C15 ZrCo2 (Fd-3m)
functional: MS2
N(E) within ~0.2 eV of E_F: 1.244 states/eV per atom

Mg2ZnSi (Amm2)
functional: r2SCAN
N(E) within ~0.2 eV of E_F: 0.261 states/eV per atom
average electron speed at the Fermi level: 9.180 10⁵ m/s
ħω_p (directional average): 5.834 eV
ρ × λ (directional average): 14.71 10⁻¹⁶ Ω m²

Ni3InSnSe2 (R-3m)
functional: PBEsol
N(E) within ~0.2 eV of E_F: 0.539 states/eV per atom
polycrystalline shear modulus in the Voigt-Reuss-Hill approximation: 39.69 GPa
isotropic Young's modulus in the Voigt–Reuss–Hill (VRH) scheme: 103.8 GPa
C11: 132.2 GPa
C12: 62.18 GPa
C13: 61.87 GPa

MgLa3O (Pm-3m)
functional: WC
remark: doubtful
N(E) within ~0.2 eV of E_F: 0.730 states/eV per atom

La2AgCd3 (P-6m2)
functional: HSE06
N(E) within ~0.2 eV of E_F: 0.598 states/eV per atom

TiIrRhCd (I-4m2), fixed TiIrRhIn cell
functional: PBEsol
N(E) within ~0.2 eV of E_F: 0.457 states/eV per atom
average electron speed at the Fermi level: 5.418 10⁵ m/s

FeCuN (P4/nmm), under 12 GPa pressure
functional: HISS
N(E) within ~0.2 eV of E_F: 0.237 states/eV per atom
spin polarization P close to the Fermi level: -15.05 %
largest local spin magnetic moment μ_spin: 3.867 μ_B

Ti3CuAl2 (P3m1)
functional: OFR2
N(E) within ~0.2 eV of E_F: 0.986 states/eV per atom

CaMgGa2Al (I-4m2)
functional: MS1
N(E) within ~0.2 eV of E_F: 0.235 states/eV per atom

Au2AgSn (P4/mmm)
functional: OFR2
N(E) within ~0.2 eV of E_F: 0.277 states/eV per atom
average electron speed at the Fermi level: 10.12 10⁵ m/s

Cr3Si-type V3Pt, +0.8% biaxial strain parallel to (001)
functional: r2SCAN
N(E) within ~0.2 eV of E_F: 1.380 states/eV per atom
E_strain: 2.594 meV per atom
average in-plane stress (σ_xx + σ_yy)/2 (tensile > 0): 3.725 GPa

Ti2RuSi2 (Immm), -0.8% biaxial strain parallel to (001)
functional: r²SCAN+SOC
N(E) within ~0.2 eV of E_F: 0.596 states/eV per atom
E_strain: 2.766 meV per atom
average in-plane stress (σ_xx + σ_yy)/2 (tensile > 0): -3.850 GPa

GaAs (P4/nmm)
functional: r²SCAN+rVV10
remark: doubtful: it relaxed to a cell whose proportions differ from the given one's by over 8%
N(E) within ~0.2 eV of E_F: 0.204 states/eV per atom
average electron speed at the Fermi level: 4.412 10⁵ m/s

CaAg5Si (P4/mmm), fixed CaPd5Si cell
functional: LDA (VWN)
N(E) within ~0.2 eV of E_F: 0.366 states/eV per atom

Ag2Sn3 (P-3m1)
functional: PBEsol+SOC
N(E) within ~0.2 eV of E_F: 0.436 states/eV per atom

MgY3C (Pm-3m), +3% uniaxial deformation along [110], cell otherwise fixed
functional: LDA
N(E) within ~0.2 eV of E_F: 1.400 states/eV per atom

Hg4SiGe3 (R3m), fixed Sn4SiGe3 cell
functional: PBEsol
N(E) within ~0.2 eV of E_F: 0.349 states/eV per atom

SrPt2Zn3 (P6/mmm)
functional: PBEsol
N(E) within ~0.2 eV of E_F: 0.352 states/eV per atom
polycrystalline shear modulus in the Voigt-Reuss-Hill approximation: 44.83 GPa
isotropic Young's modulus in the Voigt–Reuss–Hill (VRH) scheme: 118.1 GPa
C11: 144.9 GPa
C12: 62.96 GPa
C13: 91.01 GPa

HfZr3Ag2 (P4mm)
functional: HSE06
N(E) within ~0.2 eV of E_F: 0.372 states/eV per atom

MgScS2 (R-3m)
functional: SCAN
N(E) within ~0.2 eV of E_F: 0.421 states/eV per atom
average electron speed at the Fermi level: 4.645 10⁵ m/s

VCu (P21/m)
functional: optPBE-vdW
N(E) within ~0.2 eV of E_F: 0.978 states/eV per atom

B2 NiMn (Pm-3m), +1.6% uniaxial strain along [110], other dimensions held
functional: HSEsol
N(E) within ~0.2 eV of E_F: 0.130 states/eV per atom
spin polarization P close to the Fermi level: 100 %
largest local spin magnetic moment μ_spin: 4.042 μ_B
E_strain: 2.511 meV per atom
uniaxial normal stress (compression negative): 4.282 GPa

Na3VH6 (R-3)
functional: HSE06
remark: doubtful: the run may have ended in a false, metastable or unconverged electronic or spin state
N(E) within ~0.2 eV of E_F: 0.458 states/eV per atom
spin polarization P close to the Fermi level: 100 %

Nb2GaC MAX phase, +1.2% biaxial strain parallel to (11-20)
functional: r2SCAN
N(E) within ~0.2 eV of E_F: 0.424 states/eV per atom
E_strain: 4.465 meV per atom
average in-plane stress (σ_xx + σ_yy)/2 (tensile > 0): 4.155 GPa

CoNi3 (R-3m), +2.4% biaxial strain in (0001), no Poisson relaxation
functional: LDA
N(E) within ~0.2 eV of E_F: 1.403 states/eV per atom
average electron speed at the Fermi level: 2.616 10⁵ m/s
spin polarization P close to the Fermi level: -74.80 %
largest local spin magnetic moment μ_spin: 1.661 μ_B
experiment: unstrained CoNi3 (alloy, Fm-3m): ordered moment = 1.9 μB (for Co, neutron diffuse scattering)

CaScSb (P4/nmm)
functional: HSE06
N(E) within ~0.2 eV of E_F: 0.363 states/eV per atom

Pd2CdZn6 (P-62m)
functional: PBEsol
N(E) within ~0.2 eV of E_F: 0.305 states/eV per atom

PdAu2Zn2 (R-3m), -0.5% biaxial strain parallel to (0001)
functional: HLE17
N(E) within ~0.2 eV of E_F: 0.239 states/eV per atom

Y2ZrN3 (P-3m1), at 4 GPa
functional: PBEsol
N(E) within ~0.2 eV of E_F: 0.186 states/eV per atom

Sc2N (P63mc), +2.4% biaxial strain parallel to (11-20)
functional: HSE06
N(E) within ~0.2 eV of E_F: 0.549 states/eV per atom
E_strain: 12.99 meV per atom
average in-plane stress (σ_xx + σ_yy)/2 (tensile > 0): 5.211 GPa

Hf2ZrSeTe5 (P3m1), at 8 GPa
functional: rVV10
N(E) within ~0.2 eV of E_F: 0.315 states/eV per atom

BaMgCu2P2 (P-3m1), +1% biaxial strain in (11-20), no Poisson relaxation
functional: r²SCAN+SOC
N(E) within ~0.2 eV of E_F: 0.084 states/eV per atom